DFT results

SnTe in Pnma, +1.8% shear strain between [010] and [001] | HSE06 | calculated smallest direct gap: 0.988 eV [observed: unstrained SnTe (NaCl type, Fm-3m): band gap 0.18 eV (300 K)]
Ta3WAs4 in Cm | PBEsol | volume: 17 Å³/atom
SnPdTe3Se in P3m1, no. 156 | r2SCAN | density of states within about 0.2 eV of the Fermi level: 0.384 states/eV per atom
strontium platinum silicide (Sr2Pt6Si) in C2/m, no. 12, [100] axis strained uniaxially by +3% | HSE06 | volume: 19 Å³/atom
Co-Nb compound CoNb6 in I4/mmm, no. 139, [001] axis strained uniaxially by +0.75% | PBEsol | density of states within about 0.2 eV of the Fermi level: 1.054 states/eV per atom | energy relative to the unstrained cell: 0.521 meV/atom | uniaxial stress, positive in tension: 1.477 GPa
ZnSbSe2I in C2/m, no. 12 | HSE06 | calculated band gap: 1.9 eV
aluminum selenide (Al2Se3) in I4_1md, no. 109 | evGW0@r2SCAN | calculated smallest direct gap: 4.238 eV [observed: Al2Se3 (defect wurtzite, P63mc): band gap 3.1 eV (300 K)]
CuScSeTe in R3m, no. 160, [11-20] axis strained uniaxially by -3% | HSE06 | calculated smallest direct gap: 1.432 eV
palladium platinum nickel silicide (PdPtNi2Si4) in P1, no. 1, ordered P1 structure with 67% unlike-atom pairs | LAK (remark: doubtful: it includes the strain energy of another functional's geometry) | formation energy: -0.4 eV/atom
Pt2S2SeTe in P1, P1 order with 58% unlike pairs | LDA | density of states within about 0.4 eV of the Fermi level: 0.279 states/eV per atom
titanium iron antimonide (TiFeSb) in P6_3mc, no. 186 | LDA | magnetic moment: 0.3 μB/atom
Pt-Ni-Hg compound Pt4NiHg in P4/mmm, no. 123 | HSEsol | magnetic moment: 0.3 μB/atom
cesium sodium vanadium iodide (Cs2NaVI6) in P-3m1, no. 164, [1-100]–[0001] shear strain: +1.5% | r2SCAN | largest spin moment on one atom: 2.048 μB | shear stress: 0.016 GPa
SbAl7As8 in Pmm2, no. 25 | r2SCAN | volume: 24 Å³/atom
Pu-Ga compound PuGa2 in P6/mmm, no. 191, +0.75% (11-20) biaxial strain | SevenNet-l3i5 (machine-learned potential) | energy relative to the unstrained cell: 1.211 meV/atom | mean in-plane stress, positive in tension: 1.231 GPa
CoGeF4 in C2/c, no. 15 | PBEsol | lowest optical phonon at the zone centre (negative if imaginary): -111.9 cm⁻¹
Pt-Co-Ru-Al compound Pt2CoRu5Al8 in I4/mmm, no. 139, +1% (100) biaxial strain | PBEsol | volume: 13 Å³/atom
Sn2GeSSe5 in P3m1 | HSE06 | calculated band gap: 0.7 eV
Pd in Fm-3m, no. 225 | GFN1-xTB (tight binding) | shear modulus (Hill average): 8.20 GPa | Young's modulus (Hill average): 24.15 GPa | elastic constant C11: 151.1 GPa | elastic constant C12: 148.8 GPa | elastic constant C44: 21.95 GPa | Poisson's ratio (Hill average): 0.473 [observed: shear modulus 50 GPa, Young's modulus 124 GPa (in tension), C11 222.13 GPa (single crystal, 293 K, ultrasonic), C12 176 GPa (cubic, single crystal, 298 K, adiabatic), C44 71.2 GPa (0 K, adiabatic), Poisson's ratio 0.39 (296 K, annealed)]
Nb3Si5C8 in P3m1, no. 156 | r2SCAN | density of states within about 0.4 eV of the Fermi level: 0.326 states/eV per atom
Li5NBr2 in Immm, no. 71, +1.5% (001) biaxial strain | r2SCAN | calculated smallest direct gap: 2.881 eV
Fe4PdPtB4 in P4/m, no spin | r2SCAN | volume: 9 Å³/atom
lanthanum ruthenium germanide (LaRuGe2) in P2_1/m, no. 11 | OFR2 | density of states within about 0.2 eV of the Fermi level: 0.391 states/eV per atom
La4Ti3O12 in R-3, at 3 GPa | HSE06 | calculated smallest direct gap: 4.623 eV [observed: La4Ti3O12 (R-3) at ambient pressure: band gap 3.95 eV (powder, diffuse reflectance onset)]
W-Ir-Cu-Ni compound W2Ir4CuNi in P4/nmm, no. 129 | r2SCAN | volume: 14 Å³/atom
ZrTiSSe3 in Pm, no. 6, [001] axis strained uniaxially by +0.5% | r2SCAN+rVV10 | energy relative to the unstrained cell: 0.166 meV/atom | uniaxial stress, positive in tension: 0.580 GPa
Al2CS in I-42d, no. 122 | PBEsol+D3 | formation energy: -0.6 eV/atom
Ti-Mo compound TiMo3 in Immm, no. 71 | r2SCAN | density of states within about 0.2 eV of the Fermi level: 0.623 states/eV per atom | mean Fermi velocity: 5.266 10⁵ m/s
magnesium tin sulfide (Mg4Sn3S7) in Imm2, no. 44, external pressure of 2 GPa | r2SCAN+D3(BJ)-ATM | calculated smallest direct gap: 0.789 eV
Sr2RuS4 in I4/mmm, at 2 GPa | PBEsol | volume: 21 Å³/atom
chromium vanadium zirconium nitride (CrVZrN3) in P3m1, no. 156 | OFR2 (remark: doubtful) | magnetic moment: 0.2 μB/atom
1T-ZrTe2 in P-3m1, -1.6% uniaxial strain along [1-100] | r2SCAN+D3(BJ) | density of states within about 0.2 eV of the Fermi level: 0.240 states/eV per atom | mean Fermi velocity: 4.237 10⁵ m/s | energy relative to the unstrained cell: 1.860 meV/atom | uniaxial stress, positive in tension: -1.200 GPa